Calculated properties

Nb3Bi2BaCsO12 (Cm) by DFT-r2SCAN -> energy of formation -2.52 eV per atom
CdSiTe3 (I-42d) by r2SCAN+rVV10 -> energy of formation -0.23 eV per atom
Ag2HgCl4 (Fd-3m) by DFT-HSE06 -> calculated least direct gap 2.18 eV, calculated band gap with spin-orbit coupling 2.16 eV
V2PbCaO8 (Pnnm) by r2SCAN+U -> bulk modulus 64 GPa
InHf2B3 (P-3m1) by DFT-r2SCAN -> energy of formation -0.83 eV per atom
Zr2HfN4 (I-42d) by DFT-HSE06 -> bulk modulus in HSE06 215 GPa, shear modulus in HSE06 126 GPa, Young's modulus in HSE06 317 GPa
Ag3LaO6 (P21/m) by DFT-r2SCAN -> energy of formation -1.04 eV per atom
AlFe14Si (P4/mmm) by DFT-r2SCAN -> shear modulus 69 GPa, Young's modulus 182 GPa
Ni2PtSe4 (R-3m), (0001) surface, slab: large by DFT-r2SCAN -> adsorption energy of O by r2SCAN 2.48 eV, adsorption energy of OOH by r2SCAN 4.47 eV, adsorption energy of O less that of OOH by r2SCAN -1.98 eV
BiInS3 (Pnma) by DFT-HSE06 -> calculated least direct gap 1.69 eV, calculated band gap with spin-orbit coupling 1.38 eV [expt.: BiInS3 (Pnma): band gap = 1.3 eV (film, 500 nm, optical absorption)]
rock-salt ThGe by r2SCANh -> energy of formation -0.97 eV per atom
BiAlB2O6 (R-3), neutral point defect V_O, O-rich by r2SCANh -> defect formation energy 6.09 eV
Ga3TlAs4 (I-42m) by DFT-HSE06 -> calculated least direct gap 0.51 eV, calculated band gap with spin-orbit coupling 0.37 eV
CuK5Sb2 (R-3m) by DFT-HSE06 -> calculated band gap 1.50 eV
aluminum nitride (AlN) (Fm-3m), (100) surface plane, against: Si by band alignment (HSE06, as a correction to r2SCAN+rVV10) -> barrier for electrons from silicon by HSE06 at the most stable face 5.26 eV, barrier for holes from silicon by HSE06 at the most stable face -0.24 eV, limiting barrier from silicon by HSE06 -0.24 eV
Ta4Ti4Sc17C21 (P-1), dilute limit of O doping by DFT-r2SCAN -> heat of solution of O on C's site -7.56 eV, heat of solution of O on C's site at saturation -0.71 eV, change of volume by one atom of O on C's site -4.2 Å³
FeHfP6 (C2/m) by DFT-HSE06 -> calculated band gap 0.00 eV
Al12Ti (I4/m) by DFT-r2SCAN -> bulk modulus 99 GPa
Ni15Ti4Sb (P4/m) by DFT-r2SCAN -> bulk modulus 208 GPa
TlNaF4 (P3) by r2SCAN+rVV10 -> net moment 0.00 μB per atom
Mn12AgSe12At (P1) by DFT-HSE06 -> volume 26.7 Å³ per atom
Mg4NiO5 (Fdd2) by DFT-r2SCAN -> largest atomic moment 1.61 μB, magnetisation 0.00 T, lead of parallel spins over the best other order -73 meV per magnetic atom
Rb4Sc19In10 (P-3m1) by r2SCAN+rVV10 -> volume 30.6 Å³ per atom
Ir4ReScCsAs2 (P4/mmm) by DFT-r2SCAN -> volume 20.2 Å³ per atom
Mg2BaSb2 (P-3m1) by an optimally tuned hybrid (PBE-based, with a spin-orbit correction) -> calculated excess of the least direct gap over the band gap, by the optimally tuned hybrid 0.80 eV
RbCsSi2 (C2/c) by r2SCAN+rVV10 -> calculated band gap 1.60 eV
Pt4VNb (Pmmm) by r2SCAN+rVV10 -> shear modulus 120 GPa, Young's modulus 313 GPa
CoAl3O6 (R-3) by DFT-r2SCAN -> density 4.60 g/cm³, energy above competing phases 26 meV/atom, cohesive energy 6.04 eV/atom
Ti3S4 (P-3m1) by r2SCAN+rVV10 -> energy of formation -1.59 eV per atom
La3WO9B (P63), (21-30) surface plane by DFT-r2SCAN -> semilocal ionisation energy 6.58 eV, semilocal electron affinity 2.80 eV
RhFeTi2 (Fm-3m) by DFT-r2SCAN -> calculated band gap 0.00 eV
MgCdHfS4 (Imma) by DD-RSH-CAM with spin-orbit coupling -> calculated excess of the least direct gap over the band gap by DD-RSH-CAM 0.00 eV